First-principles data

| formula | space group | method | result | experiment |
|---|---|---|---|---|
| BaSi2O2N2 | Cmc2_1 | r²SCAN+rVV10 | shear modulus 50 GPa; E 131 GPa | - |
| NaSbO2 | P21/c | DFT-PBE | magnetic moment per atom 0.00 μB/atom | - |
| Li4MgNi3O8 | R-3m | DFT-r2SCAN | ρ_calc 4.45 g/cc; energy relative to the most stable decomposition products 19 meV per atom; cohesion energy 4.55 eV atom⁻¹; DOS at the Fermi level 0.20 per eV per atom | - |
| Ti2Nb4HgZn | Pmmm | DFT-r2SCAN | ρ_calc 8.73 g/cc; energy relative to the most stable decomposition products 84 meV per atom; cohesion energy 4.64 eV atom⁻¹; DOS at the Fermi level 1.28 per eV per atom | - |
| CdMn2O3 | P-3m1 | r²SCAN+U | E_f -1.74 eV atom⁻¹ | - |
| Rb2CaPbO4 | C2/m | DFT-r2SCAN | volume per atom 16.8 Å^3/atom | - |
| chromium difluoride | P2_1/c | r²SCAN+U+rVV10 | ρ_calc 3.88 g/cc | density 3.79 g/cm³ (298 K) |
| Rh3Te8 | R-3 | DFT-r2SCAN | magnetic moment per atom 0.00 μB/atom | - |
| BeB7 | C2/m | r²SCAN+rVV10 | magnetic moment per atom 0.00 μB/atom | - |
| Na3HTe | Pm-3m | DFT-r2SCAN | ρ_calc 3.12 g/cc; energy relative to the most stable decomposition products -8 meV per atom; cohesion energy 2.37 eV atom⁻¹ | - |
| LaThPN4 | P-3m1 | DFT-r2SCAN | ρ_calc 7.55 g/cc; energy relative to the most stable decomposition products 92 meV per atom; cohesion energy 6.06 eV atom⁻¹ | - |
| PbF2 | P63/mmc | r²SCAN+rVV10 | volume per atom 14.6 Å^3/atom | PbF2 (Fm-3m): volume 17.38 Å³/atom (diffraction) |
| MgHfP2 | R-3m | DFT-HSE06 | ρ_calc 5.88 g/cc; energy relative to the most stable decomposition products 32 meV per atom | - |
| LaTa3O9 | P4/mmm | DFT-r2SCAN | magnetic moment per atom 0.00 μB/atom | - |
| palmierite-type Ba3Nb2O8 | R-3m | r²SCANh | magnetic moment per atom 0.00 μB/atom | - |
| BeNi3S4 | P-4m2 | DFT-r2SCAN | E_f -0.59 eV atom⁻¹ | - |